{"compound": "MgPbP2", "space_group": "I-42d", "system": "+1.6% uniaxial strain along [001]", "method": "r2SCAN meta-GGA", "theoretical bandgap energy [eV]": 0.72}
{"compound": "Bi2FeNaO6", "space_group": "R3, No. 146", "method": "HSE06 hybrid DFT", "theoretical bandgap energy [eV]": 1.50}
{"compound": "Sn2NbSe2S4", "space_group": "C2/m, No. 12", "system": "biaxial ε∥ = +0.75%, (001) plane", "method": "HSEsol", "theoretical bandgap energy [eV]": 0.00}
{"compound": "Ni5Co4FeMn2", "space_group": "Pmm2, No. 25", "method": "r2SCAN meta-GGA", "theoretical bandgap energy [eV]": 0.00}
{"compound": "LiRb2I3Br6", "space_group": "C2/m, No. 12", "method": "CAM-B3LYP", "theoretical bandgap energy [eV]": 5.87}
{"compound": "Ru2NbTa3", "space_group": "P-1, No. 2", "method": "HISS", "theoretical bandgap energy [eV]": 0.00}
{"compound": "Tl4Fe5Mn", "space_group": "P4/mmm, No. 123", "system": "keeping the MnFe5Al4 lattice", "method": "HISS", "remark": "doubtful: the cell isn't fully relaxed", "theoretical bandgap energy [eV]": 0.00}
{"compound": "Sn3Pb5O8", "space_group": "I4mm", "method": "PBEsol+D3(BJ)", "theoretical bandgap energy [eV]": 0.82}
{"compound": "BaSb3", "space_group": "P21/c", "system": "-3.6% biaxial strain in the (001) plane", "method": "HSE06 hybrid DFT", "theoretical bandgap energy [eV]": 0.94}
{"compound": "CdPb4S4Se", "space_group": "R3m, No. 160", "system": "keeping the Pb4GeS4Se lattice", "method": "HSE06 hybrid DFT", "theoretical bandgap energy [eV]": 0.98}
{"compound": "AlInP2", "space_group": "P-4m2, No. 115", "system": "under an applied pressure of 2 GPa", "method": "GGA-PBEsol", "theoretical bandgap energy [eV]": 1.45, "measured": "In0.5Al0.5P (zincblende random alloy, F-43m): smallest direct gap = 2.6 eV (film, low-temperature optical absorption)"}
{"compound": "ZnCdMg4S6", "space_group": "P2/m, No. 10", "method": "SCAN0", "theoretical bandgap energy [eV]": 3.49}
{"compound": "BaSiF", "space_group": "R-3m", "method": "HSE03", "theoretical bandgap energy [eV]": 0.28}
{"compound": "InBAs2", "space_group": "R3m, No. 160", "method": "DFT-LDA", "theoretical bandgap energy [eV]": 0.00}
{"compound": "Mo5Ti3", "space_group": "Im-3m, No. 229", "method": "LDA (VWN)", "theoretical bandgap energy [eV]": 0.00}
{"compound": "Zr2S3Se", "space_group": "Fmm2, No. 42", "system": "under an applied pressure of 4 GPa", "method": "OFR2", "theoretical bandgap energy [eV]": 0.00}
{"compound": "ZrNiLa2O6", "space_group": "R-3, No. 148", "system": "keeping the La2NiTiO6 lattice", "method": "r2SCAN+rVV10", "theoretical bandgap energy [eV]": 2.68}
{"compound": "SnCdAg2Se2Te2", "space_group": "C2, No. 5", "method": "r2SCAN50", "theoretical bandgap energy [eV]": 2.96}
{"compound": "SnCo2Mn", "space_group": "Fm-3m, No. 225", "system": "ε_[110] = +1%, uniaxial", "method": "PBEsol+SOC", "theoretical bandgap energy [eV]": 0.00}
{"compound": "AgAlO2", "space_group": "R-3m", "system": "on the lattice of AgGaO2", "method": "r2SCAN+D3(BJ)", "theoretical bandgap energy [eV]": 1.71, "measured": "unstrained AgAlO2 (3-layer polytype, R-3m): band gap = 3.2 eV (powder, diffuse reflectance)"}
{"compound": "Zn4SSe3", "space_group": "Amm2", "method": "HSE06 hybrid DFT", "theoretical bandgap energy [eV]": 2.51}
{"compound": "Si5Se6", "space_group": "C2/m, No. 12", "method": "HSE06 hybrid DFT", "theoretical bandgap energy [eV]": 0.00}
{"compound": "Zr3As4", "space_group": "I-43d", "method": "HSE06 hybrid DFT", "theoretical bandgap energy [eV]": 0.00}
{"compound": "Hf3B2", "space_group": "P4/mbm, No. 127", "system": "keeping the Ta3B2 lattice", "method": "HSE06 hybrid DFT", "theoretical bandgap energy [eV]": 0.00}
{"compound": "TiRuNi2Ge2", "space_group": "P4mm", "method": "HSE12s", "theoretical bandgap energy [eV]": 0.00}
{"compound": "Na4TeO5", "space_group": "I4, No. 79", "method": "GGA-PBEsol", "theoretical bandgap energy [eV]": 1.72}
{"compound": "AlNbF3", "space_group": "Pm-3m, No. 221", "system": "keeping the NbGaF3 lattice", "method": "r2SCAN meta-GGA", "theoretical bandgap energy [eV]": 0.00}
{"compound": "ScYN2", "space_group": "R-3m, No. 166", "method": "HSE06 hybrid DFT", "theoretical bandgap energy [eV]": 0.97}
{"compound": "CdMg3F8", "space_group": "Cmmm, No. 65", "system": "ε_biax = +3% in the (100) plane, all other strains zero", "method": "DFT-LDA", "theoretical bandgap energy [eV]": 4.44}
{"compound": "BaSrCuAsO", "space_group": "Pm", "system": "Pm order with 57% unlike pairs", "method": "r2SCAN+D4", "remark": "doubtful: a label or description may not fit the structure that was computed", "theoretical bandgap energy [eV]": 0.73}
{"compound": "CrAlZr6O2", "space_group": "Amm2, No. 38", "system": "under an applied pressure of 4 GPa", "method": "HSE06 hybrid DFT", "theoretical bandgap energy [eV]": 0.00}
{"compound": "RhFeSrAs2", "space_group": "C2, No. 5", "method": "HSE06 hybrid DFT", "theoretical bandgap energy [eV]": 0.00}